Simulation summary

A V(Ag)× center in GaAg₂BS₄ (space group No. 82) (Ag-rich) was studied in r²SCAN, where its formation enthalpy equals 0.75 eV.

TiLu₂O₅ (space group No. 62) was studied in HSE, where its calculated Eg equals 5.10 eV.

Within r²SCAN, Ni2Pt3 (space group P-1) is found to have a B0 of 227 GPa.

alacranite (As₈S₉) (space group No. 13) was studied in r2SCAN+rVV10, where its formation energy from the elements equals -0.16 eV atom⁻¹.

AgBi6S9 (space group C2/m) was studied in r2SCAN+rVV10, where its rigidity modulus equals 19 GPa and its elastic modulus equals 50 GPa.

Within r²SCAN, HfScNaO₄ (space group No. 26) is found to have a B0 of 127 GPa.

YGe3 (space group Cmcm) was studied in r²SCAN, where its theoretical density equals 6.16 g cm⁻³, its energy above the lowest-energy combination of other phases equals 43 meV atom⁻¹, its atomisation energy per atom equals 4.41 eV atom⁻¹ and its electronic DOS g(EF) equals 0.30 per eV per atom.

Within Boltzmann equation in r2SCAN, rocksalt titanium(III) nitride (space group No. 225) (temperature: 300, grain: 5) (remark: without scattering by electrons; metallic, and in good metals electrons carry most of the heat; the lattice part leaves out scattering by electrons, so may be too high) is found to have a directionally averaged lattice thermal conductivity κL at 300 K from the r2SCAN phonon BTE of 90.20 W m⁻¹ K⁻¹, a minimum over directions of the lattice thermal conductivity κl at 300 K from r2SCAN Boltzmann transport of 90.20 W m⁻¹ K⁻¹, a highest-to-lowest directional ratio of lattice thermal conductivity κl at 300 K obtained by solving the BTE with r2SCAN force constants of 1.00 and an isotropically averaged lattice contribution to the thermal conductivity at 300 K for a crystallite size of 5 nm (Boltzmann equation, r2SCAN functional) of 5.01 W m⁻¹ K⁻¹. When TiN (Fm-3m) is measured, the thermal conductivity is 30 W/(m K) (B1).

Within r²SCAN, the (100) face of CdCu₂GeTe₂S₂ (space group No. 5) is found to have an ionization potential (IP) of 4.90 eV.

In₃₁MoP₃₂ (space group No. 215) was studied in r2SCAN+rVV10, where its formation energy from the elements equals -0.32 eV atom⁻¹.

Within r2SCAN+rVV10, Ga₃Hf₅ (space group No. 193) (remark: the magnetic order is undecided) is found to have a maximum atomic magnetic moment μ_max of 0.15 Bohr magnetons, a saturation magnetic polarisation Js of 0.06 T and a magnitude of the spin polarization at the Fermi level of 0.00 %.

The (110) surface of WRu3Si2 (space group P4/mmm) was studied in PET-MAD, where its MLIP molecular adsorption energy of H₂ (MLIP-relaxed structures) equals -0.45 eV.

Within r2SCAN+rVV10, rucklidgeite (Bi₂PbTe₄) (space group No. 166) (no spin) is found to have a formation energy from the elements of -0.33 eV atom⁻¹. In experiments on Bi2PbTe4 (R-3m), the formation enthalpy is -0.2495 eV/atom (298 K).

Within HSE, tetragonal strontium magnesium tungstate is found to have a calculated minimum direct band gap of 4.58 eV, a calculated band gap with SOC of 4.54 eV, a theoretical density of 6.45 g cm⁻³ and an energy above the lowest-energy combination of other phases of -46 meV atom⁻¹. In experiments on Sr2MgWO6 (I4/m), the optical gap is 3.6 eV (onset of absorption, approximate) and the optical gap is 3.6 eV (at room temperature, from the onset of optical absorption).

Within r²SCAN, Ni₄ZnO₅ (space group No. 12) is found to have a theoretical density of 6.89 g cm⁻³, an energy above the lowest-energy combination of other phases of 29 meV atom⁻¹ and an atomisation energy per atom of 4.66 eV atom⁻¹.

Fe₂Mn₁₃ (space group No. 12) was studied in r²SCAN, where its theoretical density equals 6.69 g cm⁻³, its energy above the lowest-energy combination of other phases equals 46 meV atom⁻¹, its atomisation energy per atom equals 3.37 eV atom⁻¹ and its electronic DOS g(EF) equals 0.69 per eV per atom.

Within r²SCAN, CdRb₂O₂ (space group No. 60) is found to have a mean atomic volume of 21.2 Å^3/atom.

Within r2SCAN+rVV10, GaCu₂S₃ (space group No. 9) is found to have a magnetic moment of 0.00 μ_B/atom.

Within r2SCAN+rVV10, In₂Pd₃Sr (space group No. 191) is found to have a formation energy from the elements of -0.69 eV atom⁻¹.

mercury(I) tungstate (Hg₂WO₄) (space group No. 15) was studied in r2SCAN+rVV10, where its formation energy from the elements equals -1.51 eV atom⁻¹. In the lab, Hg2WO4 (phase not stated) shows a formation enthalpy of -958 kJ/mol (298 K).

Within QSGW with the vertex, diamond-cubic Ge (space group Fd-3m) is found to have a vertex-corrected QSGW band gap of 0.88 eV and an Eg^dir (QSGW + vertex) of 0.94 eV.

Within r²SCAN, the (101) face of Cu₄Dy₄K₂Se₉ (space group No. 12) is found to have a γ_surf of 0.49 J/m^2.

Within GW (G0W0@r2SCAN), B1 barium monoselenide (start: r²SCAN) is found to have a calculated Eg of 3.58 eV. In the lab, BaSe (Fm-3m) shows a band gap of 3.42 eV (NaCl type, single crystal, 2 K, indirect, X conduction band to Γ valence band).

GaZr6N4 (space group Cmcm) was studied in r²SCAN, where its rigidity modulus equals 106 GPa and its elastic modulus equals 269 GPa.